Simulation summary

a BSbO$_{4}$(100) slab in I$\bar{4}$ (film 7.2 angstroms in thickness) was studied in rSCAN, where its electron affinity equals 3.61 eV.
an ordered Ga$_{0.8}$Al$_{0.2}$P$_{0.8}$As$_{0.2}$(100) slab in Imm2 (film 3.9 angstroms in thickness) was studied in MS2, where its calculated smallest direct gap equals 2.043 eV.
GaSbSTe$_{2}$ in Imm2 was studied in GGA-PBE (remark: doubtful: it includes the strain energy of another functional's geometry), where its energy of formation equals -0.03 eV per atom.
Within DFT-LDA, YAlO$_{3}$ in R32 is found to have a volume of 11.1 Å³ per atom. When YAlO3 (P63/mmc) is measured, the volume is 12.34 Å³/atom (diffraction).
Within BLYP, VNbO4 in Cmmm is found to have a net moment of 0.30 μB per atom.
Within GGA-PBE, a 2D sheet of ordered Hf$_{0.5}$Zr$_{0.5}$VS$_{4}$ is found to have a density of states within about 0.4 eV of the Fermi level of 0.442 states/eV per atom, a spin polarisation near the Fermi level of 83.72 %, a largest spin moment on one atom of 1.029 μB and an energy of mixing from HfVS4 and ZrVS4 as such sheets of 0.172 meV/atom.
Within r2SCAN meta-GGA, a 2D sheet of 1T-PtSe$_{2}$ in P$\bar{3}$m1 (3-layer slab) (remark: doubtful) is found to have a work function of 4.83 eV.
Within vdW-DF-cx, Fe at the W position in ordered W$_{0.5}$Mo$_{0.5}$STe in P3m1 (1 in every 4 substituted) is found to have a net spin moment of the cell of 2.068 μB and a largest spin moment on one atom of 1.929 μB.